| formula | symmetry | case | functional | remark | result | measured |
|---|---|---|---|---|---|---|
| ordered NpAs0.75P0.25 | Im-3m | - | PBEsol | - | bulk modulus 113 GPa | - |
| Ba2Pt4NiGe3 | P-4m2 | - | r2SCAN | - | density of states within about 0.4 eV of the Fermi level 0.724 states/eV per atom | - |
| ZrGe | Pnma | Al substituting for Ge, 1 in 16 | TM | doubtful: it includes the strain energy of another functional's geometry | substitution energy 0.6 eV | - |
| Hf2Si | - | (10-10) film, about 12 Å thick, with Ti for the outermost Hf | PBEsol | - | density of states within about 0.2 eV of the Fermi level 0.816 states/eV per atom; spin polarisation near the Fermi level 2.97 %; largest spin moment on one atom 0.356 μB | - |
| CaY2Ag6 | P6/mmm | (10-10) facet, 14.0 Å slab | r2SCAN | - | work function 3.8 eV | - |
| VCrRu2 | P4/mmm | - | RPA@PBEsol | doubtful: it includes the strain energy of another functional's geometry | energy of mixing from VRu and CrRu in the Pm-3m structure -38.82 meV/atom | - |
| HfZr2Zn3 | P4/mmm | (110) facet, 7.0 Å slab | SOGGA | - | density of states within about 0.2 eV of the Fermi level 1.140 states/eV per atom | - |
| Sc5AuAl4 | P4/mmm | neutral Sc monovacancy (site 3 of 3), 40-atom simulation cell, with respect to the elemental phases | HSE06 | doubtful: it includes the strain energy of another functional's geometry | defect formation energy 1.5 eV | - |
| Sr2PtNSb | P4/mmm | Sn replacing Sb, 1 out of 6 | PET-OMat-S (machine-learned potential) | - | substitution energy 0.7 eV | - |
| K2N2F | C2/m | - | r2SCAN | - | lattice constant a 6.946 Å; lattice constant b 3.785 Å; lattice constant c 7.543 Å; density 2.270 g/cm³; mean distance to the nearest neighbour 2.065 Å; β of the conventional cell 112.6 ° | - |
| YZr3 | P6_3/mmc | (10-11) facet, 7.7 Å slab | PBEsol | - | surface energy 1.5 J/m2 | - |
| SrMg2Pd | Cmcm | neutral Sr vacancy, 32-atom cell | HSEsol | - | density of states within about 0.4 eV of the Fermi level 0.446 states/eV per atom | - |
| alpha-GeSe | - | Te replacing Ge, 1 out of 16 | SCAN+rVV10 | - | calculated widest gap near the Fermi level 0.587 eV; calculated gap between filled and empty levels 0.587 eV | undoped GeSe (Pnma): band gap = 1.0 eV (single crystal, optical absorption) |
| Hf2GaC | P6_3/mmc | Zn replacing Ga, 1 out of 8 | optB88-vdW | doubtful: it includes the strain energy of another functional's geometry | substitution energy 0.9 eV | - |
| MnV3Cr3Ru | Pmmm | - | PBEsol | - | transverse speed of sound in a polycrystal 3.887 km/s; elastic Debye temperature 565.9 K | - |
| Y3PSbAs | C2/m | - | PET-OMAD-S (machine-learned potential) | - | transverse speed of sound in a polycrystal 2.853 km/s; elastic Debye temperature 323.8 K | - |
| BaMg3Ga2 | C2/m | (110) facet, 8.8 Å slab | r2SCAN | - | work function 3.0 eV | - |
| Ni2AgSn4 | R-3m | - | PBEsol | - | density of states within about 0.2 eV of the Fermi level 0.370 states/eV per atom; shear modulus (Hill average) 42.03 GPa; Young's modulus (Hill average) 109.9 GPa; elastic constant C11 146.6 GPa; elastic constant C12 68.98 GPa; elastic constant C13 67.33 GPa | - |
| Cu3Ga3S4O2 | P-1 | - | r2SCAN | - | hole mass (harmonic mean over directions) 1.316 m_e | - |
| Ir4Cd3Si | Fmmm | - | HSE12s | - | volume 15 Å³/atom | - |
| beta-BiTaO4 | - | - | HSE06 | doubtful: it includes the strain energy of another functional's geometry | energy of formation -2.2 eV/atom | - |
| Ga2V2O7 | C2/m | (010) facet, 8.5 Å slab | HISS | - | ionization energy 7.6 eV | - |
| RuCuAl2 | Fm-3m | (110) facet, 6.3 Å slab | PBEsol | - | density of states within about 0.2 eV of the Fermi level 0.438 states/eV per atom | - |
| SrScPd2Al | I-4m2 | (100) facet, 8.5 Å slab | HSE06 | - | work function 3.3 eV | - |